Computed values

crystal & symmetry & system & lab value & method & remark & result \\
\hline
orthorhombic CoBiS & Pmn2$_{1}$ & - & - & HSEsol & - & incompressibility 118 GPa \\
Sc6Zn2AlIn3 & I4mm & - & - & DFT (PBEsol) & - & polycrystalline longitudinal sound velocity 5.008 km/s; polycrystalline transverse sound velocity 2.802 km/s; θ$_{D}$ from the mean sound velocity 342.5 K \\
full-Heusler MnFe$_{2}$Si & - & +1.5% uniaxial strain along [001], other dimensions held & - & MS0 & - & near-Fermi-level density of states (DOS, window half-width ≈ 0.2 eV) 0.404 states/eV per atom; mean magnitude of the group velocity on the Fermi surface 2.001 10⁵ m/s; spin polarization near the Fermi level 100 %; highest spin magnetic moment among all atomic sites 2.532 Bohr magnetons; strain energy -18.83 meV per atom; uniaxial stress (tension positive) -2.685 GPa \\
orthorhombic VPd & Pmma & +1.5% uniaxial strain along [100] & - & AM05 & - & near-Fermi-level density of states (DOS, window half-width ≈ 0.2 eV) 1.250 states/eV per atom; mean magnitude of the group velocity on the Fermi surface 2.715 10⁵ m/s; strain energy 2.718 meV per atom; uniaxial stress (tension positive) 4.276 GPa \\
rhombohedral ordered Mg$_{0.5}$Zn$_{0.5}$Se & R3m & -3% biaxial strain in the (0001) plane & - & r2SCAN meta-GGA & - & unit-cell parameter a 3.976 Å; lattice parameter c 20.58 Å; density ρ 4.377 g/cc; avg. NN distance r$_{NN}$ 2.458 Å; minimum first-shell distance around Mg 2.500 Å; longest Mg bond length in the first coordination shell 2.569 Å \\
In4Al4NAs7 & R3m & - & - & HISS & - & theoretical band gap E$_{g}$ 0.3 eV \\
PdNiGe & P4/nmm & - & - & r2SCAN+rVV10 & - & heat of formation -0.5 eV/atom \\
trigonal NbTi$_{2}$C$_{2}$N & P3m1 & - & - & r2SCAN meta-GGA & - & ρ$_{0}$ × λ (∥ c) 15.70 10⁻¹⁶ Ω m² \\
tetragonal ordered Ge$_{0.25}$Si$_{0.75}$ & I$\bar{4}$2d & +3% uniaxial strain along [100] & - & MACE-MPA-0 (machine-learned potential) & - & mean atomic volume 21 Å³/atom \\
rhombohedral CaCuF$_{6}$ & R$\bar{3}$ & +1.6% biaxial strain in the (0001) plane, other dimensions held & - & DFT (PBEsol) & without LO-TO splitting & highest-frequency Γ mode without LO–TO splitting 548 cm^-1 \\
tetragonal Mo$_{4}$N$_{3}$ & I4/mmm & - & - & HISS & - & near-Fermi-level density of states (DOS, window half-width ≈ 0.2 eV) 0.609 states/eV per atom \\
tetragonal LiCa$_{2}$PSe & P4/mmm & - & - & r2SCAN meta-GGA & - & unit-cell parameter a 5.414 Å; lattice parameter c 4.469 Å; density ρ 2.498 g/cc; avg. NN distance r$_{NN}$ 2.679 Å; minimum first-shell distance around Ca 2.707 Å; longest Ca bond length in the first coordination shell 2.707 Å \\
zinc-blende GaSb & - & +2.4% shear strain between [001] and [110] & unstrained GaSb (zinc blende, F-43m): band gap 0.72 eV (300 K, optical absorption) & r2SCAN meta-GGA & - & theoretical direct band gap 0.324 eV \\
tetragonal Na$_{2}$MoF$_{5}$ & P4/mmm & - & - & TPSS & not the ground state & magnetic moment per atom 0.4 μB/atom \\
rhombohedral Ge$_{3}$C & R$\bar{3}$m & +1.6% biaxial strain in the (0001) plane & - & DFT (PBEsol) & - & minimum optical phonon frequency ω$_{min}$ at the Γ point (imaginary modes negative) 50.99 cm^-1 \\
TiIn3 & I4/mmm & - & - & HSE06 hybrid DFT & - & mean atomic volume 21 Å³/atom \\